First-principles data

formula & symmetry & case & method & remark & result & experimental value \\
\hline
ordered SnS$_{0.5}$Se$_{1.5}$ & P$\bar{3}$m1 & P = 1.5 GPa & PBE+D3(BJ) & - & volume 24 Å³/atom & - \\
CuCd$_2$MgO$_4$ & R3m & - & CHGNet 0.3.0 (machine-learned potential) & without LO-TO splitting & highest zone-center phonon 500 cm-1 & - \\
Sn$_2$Cd$_3$Ag$_3$ & Pmm2 & - & DFT (PBE) & - & calculated band gap 0.0 eV & - \\
ordered SnGe$_{1.5}$Si$_{0.5}$N$_4$ & Pm & - & PET-MAD-S 1.6 (machine-learned potential) & - & bulk modulus 143 GPa & - \\
AlGa$_2$P$_3$ & Imm2 & - & DFT (PBE) & - & volume 21 Å³/atom & - \\
ordered Mg$_{0.5}$Cd$_{0.5}$GeO$_3$ & R3 & - & DFT (PBE) & - & hole mass (harmonic mean over directions) 2.337 m_e & - \\
SbGa$_2$AlN$_4$ & P$\bar{4}$2m & - & DFT (PBEsol) & - & volume 13 Å³/atom & - \\
Ge4Si & C2/m & - & PW91 & - & calculated band gap 0.4 eV & Ge0.8Si0.2 (diamond, random alloy, Fd-3m): band gap 0.85 eV (300 K) \\
In$_2$Sc$_5$N$_7$ & Immm & -2.4% [100] uniaxial strain & DFT (PBEsol) & - & longest distance from Sc to its first shell of neighbours 2.283 Å; mean transverse strain 0.528 % & - \\
ordered Ba$_{0.5}$Ca$_{0.5}$NbO$_3$ & P4/mmm & - & MACE-MPA-0 (machine-learned potential) & - & bulk modulus 170 GPa & - \\
ordered Ba$_{0.5}$Sr$_{0.5}$ZrSe$_3$ & P$\bar{6}$m2 & - & SevenNet-0 (machine-learned potential) & - & volume 29 Å³/atom & - \\
AlTi$_4$N$_3$ & P6$_3$/mmc & biaxially strained by +1% in the (0001) plane & DFT (PBEsol) & - & lattice constant a 2.994 Å; lattice constant c 23.12 Å; density 4.821 g/cm³; mean distance to the nearest neighbour 2.173 Å; shortest distance from Al to its first shell of neighbours 2.817 Å; longest distance from Al to its first shell of neighbours 2.994 Å & unstrained AlTi4N3 (413 MAX phase, P63/mmc): density 4.7 g/cm³; unstrained AlTi4N3 (hexagonal, P63/mmc): a = 2.988 Å \\
gallium nitride (GaN) & Fmm2 & P = 1.5 GPa & rVV10 & - & lattice constant a 3.300 Å; lattice constant c 5.498 Å; density 5.076 g/cm³; mean distance to the nearest neighbour 1.867 Å & GaN (P63mc) at ambient pressure: density 6.1 g/cm³ (298 K) \\
Sn$_3$SSe$_2$ & Cmmm & sheared by +2.4% between the [100] and [001] axes & DFT (PBEsol) & - & mean distance to the nearest neighbour 2.919 Å; shortest distance from Se to its first shell of neighbours 2.938 Å; longest distance from Se to its first shell of neighbours 3.023 Å & - \\
SnK$_2$BrClI$_4$ & I4mm & - & r2SCAN meta-GGA & - & formation energy -1.3 eV/atom & - \\
InGaSb2 & Cm & P1 order & MACE-MPA-0 (machine-learned potential) & - & shear modulus (Hill average) 21.28 GPa; Young's modulus (Hill average) 55.11 GPa; Poisson's ratio (Hill average) 0.295; Vickers hardness (empirical estimate) 3.213 GPa; longitudinal speed of sound in a polycrystal 3.676 km/s; transverse speed of sound in a polycrystal 1.983 km/s & - \\
Bi$_3$Ga$_2$In & I$\bar{4}$m2 & - & DFT (PBEsol) & - & density of states within about 0.2 eV of the Fermi level 0.147 states/eV per atom & - \\
ordered Na$_{0.5}$Li$_{0.5}$TaO$_3$ & R32 & - & SevenNet-l3i5 (machine-learned potential) & - & bulk modulus 134 GPa & - \\
HfSn3Te8 & R-3m & - & DFT (PBEsol) & doubtful: it includes the strain energy of another functional's geometry & formation energy -0.2 eV/atom & - \\
hcp ruthenium & P6$_3$/mmc & - & BLYP & - & volume 14 Å³/atom & volume 13.55 Å³/atom (diffraction) \\
Ta2MoReS8 & Cm & -1.2% biaxial strain in the (100) plane & PBE+D3(BJ) & doubtful & density of states within about 0.4 eV of the Fermi level 0.251 states/eV per atom & - \\
Co10NiPd & P3m1 & - & DFT (PBE) & - & density 9.233 g/cm³; mean distance to the nearest neighbour 2.460 Å; lattice constant a 2.535 Å; lattice constant c 24.39 Å; mean distance from the Pd site to its 12 nearest neighbours 2.609 Å & - \\
TiHfCaEuO$_6$ & F$\bar{4}$3m & - & DFT (PBE) & - & formation energy -3.2 eV/atom & - \\
CdPTe$_3$ & C2/m & biaxially strained by +3.6% in the (001) plane & TPSS & - & calculated band gap 0.4 eV & - \\